Mg2Al2S3Te2 (space group P-3m1) by MACE-MPA-0+D3(BJ) (machine-learned potential) → shear modulus (Hill average) 19.02 GPa, Young's modulus (Hill average) 49.23 GPa, elastic constant C11 87.57 GPa, elastic constant C12 34.37 GPa, elastic constant C13 15.07 GPa, elastic constant C33 64.15 GPa
YSc3O6 (space group R-3) by WC (remark: doubtful: it includes the strain energy of another functional's geometry) → formation energy -3.54 eV per atom
MoAs2 (space group C2/m) by r2SCAN → lattice constant a 9.073 Å, lattice constant b 3.327 Å, lattice constant c 7.744 Å, density 8.014 g/cm³, mean distance to the nearest neighbour 2.545 Å, β of the conventional cell 119.4 °; vs experiment: a = 9.062, b = 3.296, c = 7.715 Å (monoclinic OsGe2-type, C12/m1 setting, powder XRD, on the paper's own axes)
Hf2Sn (space group P63/mmc) by LDA → bulk modulus 132 GPa
VMnFeAl (space group F-43m) by WC → density of states within about 0.2 eV of the Fermi level 0.719 states/eV per atom, mean Fermi velocity 2.106 10⁵ m/s, spin polarisation near the Fermi level -80.24 %, largest spin moment on one atom 0.784 μB
FeCo3Si2 (space group C2/m) by PBEsol → lattice constant a 6.619 Å, lattice constant b 3.937 Å, lattice constant c 4.859 Å, density 7.585 g/cm³, mean distance to the nearest neighbour 2.307 Å, β of the conventional cell 92.98 °
C28H16N2 (space group C2/c), +1.2% shear deformation between [010] and [001] by LDA (remark: doubtful) → electron effective mass 4.22 electron masses
Ag2Cu3 (space group R-3m) by PET-OMat-S (machine-learned potential) → lowest optical phonon at the zone centre (negative if imaginary) 46.54 cm⁻¹
BaZnSi (space group P63/mmc) by LDA (remark: doubtful: it includes the strain energy of another functional's geometry) → formation energy -0.40 eV per atom
Nb3AlN2 (space group P63/mmc) by SCAN+rVV10 → density of states within about 0.4 eV of the Fermi level 0.570 states/eV per atom
Ag3GeF7 (space group R3m), uniaxial [11-20] strain of +1.5% by GW (G₀W₀@HSE06) → calculated smallest direct gap 4.003 eV
Ce2MnCuSi4 (space group Amm2) by PET-OMat-S (machine-learned potential) → lowest optical phonon at the zone centre (negative if imaginary) 62.17 cm⁻¹
AuCoO2 (space group P63/mmc), uniaxial [0001] strain of -1.5% by PBEsol → energy relative to the unstrained cell 2.373 meV/atom, uniaxial stress, positive in tension -4.750 GPa
Ti7Ni (space group Im-3m) by PBEsol → Poisson's ratio (Hill average) 0.398, longitudinal speed of sound in a polycrystal 5.498 km/s, transverse speed of sound in a polycrystal 2.267 km/s, elastic Debye temperature 306.4 K
Cs2AgCuBr6 (space group I4/mmm), +3% biaxial strain in the (001) plane by PBEsol → volume 31.7 Å³ per atom
HfZrNi2Si4 (space group P4mm), at 2 GPa by r2SCAN → lattice constant a 3.662 Å, lattice constant c 8.816 Å, density 7.016 g/cm³, mean distance to the nearest neighbour 2.476 Å, shortest distance from Zr to its first shell of neighbours 2.767 Å, longest distance from Zr to its first shell of neighbours 2.968 Å
Ge6Si3C (space group R3m), +2.4% biaxial strain in the (0001) plane by r2SCAN → lattice constant a 3.918 Å, lattice constant c 46.50 Å, density 4.287 g/cm³, mean distance to the nearest neighbour 2.313 Å, shortest distance from C to its first shell of neighbours 1.987 Å, longest distance from C to its first shell of neighbours 1.987 Å
Ag5Al (space group Cmmm) by HSE06 → calculated band gap 0.00 eV
BaMnO3 (space group P-3m1) by PBEsol (remark: not the ground state) → largest spin moment on one atom 2.588 μB; vs experiment: BaMnO3 (hexagonal, P63/mmc): ordered moment 3 μB (for Mn, 1.8 K)
Ge2C3 (space group R3m), under 2 GPa by r2SCAN → density of states within about 0.2 eV of the Fermi level 0.133 states/eV per atom
CaSiF6 (space group R-3), uniaxial [0001] strain of -2% by HSE06 (remark: doubtful: the pseudopotential, basis or grid may have caused an error) → volume 14.7 Å³ per atom
Nb5B6 (space group Cmmm), uniaxial [010] strain of +0.5% by r2SCAN → density of states within about 0.4 eV of the Fermi level 0.276 states/eV per atom, energy relative to the unstrained cell 0.405 meV/atom, uniaxial stress, positive in tension 2.440 GPa
BeAs2 (space group P21/c), under 5 GPa by PBEsol → calculated band gap 0.62 eV
Sc8Fe2InGa5 (space group I4/mmm) by r2SCAN → density of states within about 0.4 eV of the Fermi level 0.406 states/eV per atom
SrTlO6Cl (space group P312) by PBEsol (remark: without LO-TO splitting) → highest zone-center phonon 647 cm⁻¹
Ti3Mo3CN2 (space group P31m), in the unit cell of Zr3Ti3CN2 by HSE06 → density of states within about 0.2 eV of the Fermi level 0.334 states/eV per atom
Lu2MoWN6 (space group R3) by DD-r2SCANH → calculated band gap 2.12 eV
Pd3InSn2 (space group P-6m2) by r2SCAN → formation energy -0.44 eV per atom
TiSiC2 (space group R3m), R3m order with 12% unlike pairs by PET-OMAD-S (machine-learned potential) → volume 11.6 Å³ per atom
RbBe4P3 (space group R-3m) by MACE-MPA-0 (machine-learned potential) → shear modulus (Hill average) 45.48 GPa, Young's modulus (Hill average) 112.0 GPa, elastic constant C11 144.8 GPa, elastic constant C12 38.43 GPa, elastic constant C13 23.38 GPa, elastic constant C33 164.0 GPa
ZrN2O6F2 (space group P-3m1) by rev-vdW-DF2 → formation energy -1.05 eV per atom
Hf3ZrSi2Te2 (space group P3m1) by HSE06 → calculated band gap 0.00 eV